Computed values

PBE+D3(BJ) predicts that rhombohedral BiInSb$_2$Te$_6$ [R3m] has a cell volume per atom of 31.7 A^3/atom.
HSE06@PBE gives tetragonal SnZrSe$_4$ [I-4] a calculated direct gap E$_g$,dir of 2.084 eV.
DFT-LDA gives AgAu2 [Immm] (-4.5% biaxial strain in the (001) plane) a cell volume per atom of 16.2 A^3/atom.
optB88-vdW gives Nb2O5 [P2/m] a cell volume per atom of 14.2 A^3/atom. Experimentally, Nb2O5 (C2/c) has a volume of 11.91 Å³/atom (diffraction).
DFT-LDA gives a 2D sheet of SnMgO$_2$ (biaxial in-plane strain ε = -2%) (remark: doubtful: it relaxed to a cell whose proportions differ from the given one's by over 8%) a harmonic average of the effective mass of holes over crystal directions of 1.504 m_e, an E(ε) − E(0) of 5.703 meV/atom and an average in-plane stress σ$_{2D}$ (+ tensile, − compressive) of -3.639 N/m.
GGA-PBE gives orthorhombic ordered CoSn$_{0.5}$Si$_{0.5}$ [Imm2] ((100) in-plane biaxial strain of -3%) a density of states within about 0.4 eV of the Fermi energy of 0.639 states/eV per atom and an average in-plane stress (tensile positive) of -9.597 GPa.
RPBE predicts that rock-salt ZrC [Fm-3m] (+3% uniaxial strain along [001]) has a cell volume per atom of 13.5 A^3/atom. Measurements on unstrained ZrC (Fm-3m) find a volume of 12.98 Å³/atom (298 K, diffraction).
SevenNet-0 (machine-learned potential) gives rhombohedral ordered InP$_{0.6}$As$_{0.4}$ [R3m] (ε_[0001] = +1.5%, uniaxial) a cell volume per atom of 27.8 A^3/atom.
GGA-PBEsol predicts that rhombohedral Ce$_2$SnPbO$_6$ [R3] has a calculated bandgap energy of 1.22 eV.
GGA-PBEsol predicts that rhombohedral ordered K$_{0.5}$Li$_{0.5}$Ta$_{0.5}$Nb$_{0.5}$O$_3$ [R3] has an E$_f$ of -2.65 eV per atom.
PET-MAD-S 1.6 (machine-learned potential) gives MgAl2As2 [R-3m] an E$_f$ of -0.46 eV per atom.
PW91 predicts that trigonal NiTeSe [P3m1] (+2% strain along the [0001] axis, no transverse cell relaxation) has a density of states within about 0.2 eV of the Fermi energy of 0.484 states/eV per atom, an average electron speed at the Fermi level of 5.126 10⁵ m/s, an E(ε) − E(0) of 1.069 meV/atom and a uniaxial normal stress (compression negative) of 0.932 GPa.
GGA-PBE predicts that CsCl-type ZrRh has a density of states within about 0.2 eV of the Fermi energy of 0.971 states/eV per atom and an average electron speed at the Fermi level of 5.391 10⁵ m/s.
r²SCAN gives hexagonal WP (tungsten phosphide) [P-6m2] an elastic-constant Debye temperature T$_D$ of 483.5 K. Experiment gives WP (Pnma) a Debye temperature of 472 K (single crystal, calorimetric, low-temperature specific heat).
SevenNet-0+D3(BJ) (machine-learned potential) gives monoclinic In$_3$Ga$_3$S$_2$Se$_4$ [Cm] ((001) in-plane biaxial strain of -1.5%) an E(ε) − E(0) of 2.285 meV/atom and an average in-plane stress (tensile positive) of -0.971 GPa.
PET-MAD-S 1.6 (machine-learned potential) predicts that orthorhombic Ca$_2$YTaF$_{12}$ [C222] has an E$_f$ of -4.02 eV per atom.